Simulation summary

## BLaNNi (P4/nmm), (100) slab, 7.4 Å thick film
r²SCAN results
theoretical energy gap: 0.00 eV
lab value: bulk BLaNNi (P4/nmm): band gap 0 eV (a metal, no gap)

## SSbSc$_{4}$SeTe (P2/m)
PBEsol results
theoretical energy gap: 0.00 eV

## europium(II) hydride (Pnma), (010) slab, 3.6 Å thick film
r²SCAN results
theoretical energy gap: 0.26 eV
lab value: bulk EuH2 (Pnma): band gap 1.85 eV (optical absorption)

## Ga5N3As2 (C2)
r²SCAN results
theoretical energy gap: 0.93 eV